Simulation summary

BN (space group P-6m2), 2D slab, number of layers: 1 by r²SCAN -> IP 6.1 eV
rucklidgeite (PbBi2Te4) (space group R-3m) by rev-vdW-DF2 -> cell parameter a 4.471 angstrom, c-axis length 42.07 angstrom, crystal density 7.768 g/cm3, mean distance to the closest neighbouring atom 3.153 angstrom, mean layer spacing 14.03 angstrom [experimental value: a = 4.438, c = 41.775 Å (powder X-ray diffraction), density 7.92 g/cm³ (trigonal)]
Fe3Sn (space group Fm-3m) by SevenNet-0 (machine-learned potential) -> lowest zone-center optical phonon frequency (negative if imaginary) 115.7 1/cm
Al4SnO8 (space group C2/m), neutral aluminum vacancy (4-fold site), 26-atom simulation cell by PBE0 -> computed largest spacing between adjacent energy levels near the Fermi level 3.146 eV, computed E_LUMO − E_HOMO 0.838 eV, total spin magnetic moment of the cell 3 μB, maximum local spin moment 0.590 μB
SrF2, (110)-oriented slab, t ≈ 8 Å, outermost Sr atoms replaced with Ca by HSE06@PBE -> computed energy gap 7.7 eV
BAlAs2 (space group P3m1) by GGA-PBEsol -> cell parameter a 3.660 angstrom, c-axis length 6.245 angstrom, crystal density 4.301 g/cm3, mean distance to the closest neighbouring atom 2.183 angstrom, mean interatomic distance between boron and its 4 nearest neighbouring atoms 2.180 angstrom
Zn5Se2Te3 (space group F222), I substituting for Te (site 1 of 2), 1 in 9 by GGA-PBEsol -> computed largest spacing between adjacent energy levels near the Fermi level 0.849 eV, computed E_LUMO − E_HOMO 0.000 eV
CoNi2Si6(001) surface (space group Immm), film 11.4 angstroms in thickness by r²SCAN -> WF 4.9 eV
Se (space group P3121), neutral Se interstitial, 27-atom cell, from the pure elements by PBE+D3(BJ) -> formation energy 1.7 eV
ScTaAl2(100) surface (space group Pmn21), film 5.7 angstroms in thickness by BLYP -> density of states N(E) averaged over approximately E_F ± 0.2 eV 0.922 states/eV per atom
SnSi5 (space group C2/m) by GFN1-xTB (tight binding) -> VRH shear modulus G 39.57 GPa, modulus of elasticity (Hill average) 102.0 GPa, Poisson's ratio from the Hill-averaged bulk and shear moduli 0.290, empirically predicted hardness H_V 5.974 GPa
CsNaPdI2Br4 (space group I-4m2) by PET-MAD-S 1.6 (machine-learned potential) (remark: doubtful: the cell and its end members may not have kept one structure) -> mixing energy relative to Cs2PdI2Br4 and Na2PdI2Br4 in the I4/mmm structure 9.676 meV per atom
antifluorite K2S(111) surface, film 12.9 angstroms in thickness by HSEsol -> electron affinity 1.0 eV
Lu2TaNbO8 (space group P2) by GGA-PBE (remark: doubtful) -> effective mass of electrons 3.57 m₀
NiRu(110) surface (space group P4/mmm), film 9.0 angstroms in thickness by GGA-PBEsol -> mean distance to the closest neighbouring atom 2.495 angstrom, distance between the top and bottom atomic planes of the slab 7.114 angstrom, smallest interatomic separation 2.468 angstrom
Ta, (111)-oriented slab, t ≈ 10 Å, outermost Ta atoms replaced with Fe by r²SCAN -> total magnetic moment per atom 0.4 Bohr magnetons per atom
TiMoP2(010) surface (space group Imm2), film 5.0 angstroms in thickness by GGA-PBE -> WF 4.4 eV
rutile HfO2 (space group P42/mnm), (001) surface, 6.4 Å film by GGA-PBEsol -> mean distance to the closest neighbouring atom 1.939 angstrom, distance between the top and bottom atomic planes of the slab 4.934 angstrom, smallest interatomic separation 1.916 angstrom
HfZrTi2Si8 (space group Cm), antimony substituting for silicon (site 5 of 6), substitution level 1/16 by r²SCAN (remark: doubtful: it includes the strain energy of another functional's geometry) -> substitution energy 1.8 eV
ScTaGe4 (space group F222) by GGA-PBE -> volume 17 Å³ per atom
MnCo (space group Pm-3m), Pt substituting for Co, 1 in 16 by r²SCAN -> density of states N(E) averaged over approximately E_F ± 0.4 eV 0.754 states/eV per atom, electron spin polarization in an energy window around E_F 65.62 %, total spin magnetic moment of the cell 66.03 μB, maximum local spin moment 3.169 μB
In4AlP3As2(11-20) surface (space group R3m), film 8.3 angstroms in thickness by r2SCAN+rVV10 -> IP 5.5 eV
cubic Laves phase CaNi2, neutral calcium on the nickel site, 24-atom simulation cell by GGA-PBEsol -> average outward displacement of the defect's nearest neighbors 0.114 angstrom, largest host-atom relaxation distance 0.127 angstrom
AlN, (0001)-oriented slab, t ≈ 15 Å, outermost Al atoms replaced with Sc by GGA-PBE -> IP 3.6 eV
TiMoAl6 (space group C2/m), (010) surface, 5.7 Å film by PET-OMAD-S (machine-learned potential) -> surface energy 1.9 J m-2
HfTiO4(001) surface (space group P2/c), film 10.2 angstroms in thickness by GGA-PBE -> electron affinity 3.8 eV
TiMoCo6 (space group P-6m2) by r2SCAN+rVV10 -> density of states N(E) averaged over approximately E_F ± 0.4 eV 0.886 states/eV per atom
HfZrN2(100) surface (space group Pmmn), film 6.3 angstroms in thickness by GGA-PBEsol -> density of states N(E) averaged over approximately E_F ± 0.2 eV 0.639 states/eV per atom
Hf(110) surface (space group Fm-3m), film 14.0 angstroms in thickness by GGA-PBEsol -> surface energy 1.9 J m-2
HfTi2C3 (space group P-3m1), Zr substituting for Hf, 1 in 4 by r²SCAN -> density of states N(E) averaged over approximately E_F ± 0.4 eV 0.133 states/eV per atom
FeCoAs2 (space group Pmn21) by GGA-PBEsol -> cell parameter a 3.409 angstrom, unit-cell parameter b 5.207 angstrom, c-axis length 5.814 angstrom, crystal density 8.516 g/cm3, mean distance to the closest neighbouring atom 2.293 angstrom, smallest interatomic separation 2.289 angstrom
β-Si3N4 (space group P63/m) by HSE06@PBE -> computed energy gap 5.8 eV [experimental value: Si3N4 (amorphous): band gap 5.0 eV (298 K)]